Computed values

Calculations on the (110) facet of zinc-blende cadmium oxide (5.4 Å film) with r2SCAN yield an electron affinity (EA) of 4.63 eV.

Calculations on a 2D sheet of Ga3SeS2 (space group C2/m, No. 12) (1 layer) with r2SCAN+rVV10 yield an electron affinity (EA) of 3.54 eV.

With SCAN, we obtain for the (110) facet of rock-salt tin selenide (8.4 Å film) an electron affinity (EA) of 3.80 eV. When SnSe (orthorhombic (GeS-type, Pnma)) is measured, the electron affinity is 4.03 eV ((100) face, photoemission plus optical absorption).

With PBE+D3(BJ), we obtain for the (100) surface of PbCdSe2 (space group Pmn21) (8.1 Å film) an electron affinity (EA) of 3.93 eV.